We ran PW91 on Nb2Mo4IrPt [Pm] (+0.8% uniaxial strain along [010]) and found that its D(E) averaged from about 0.2 eV below to about 0.2 eV above E_F is 1.177 states/eV per atom, its strain energy is 1.276 meV atom⁻¹ and its uniaxial stress σ (positive in tension) is 3.107 GPa.
We ran DFT (LDA) on rock-salt PbTe [#225] and found that its calculated E_gap is 0.6 eV. Experiment gives it a band gap of 0.19 eV (rock salt, 4 K, earlier experiment).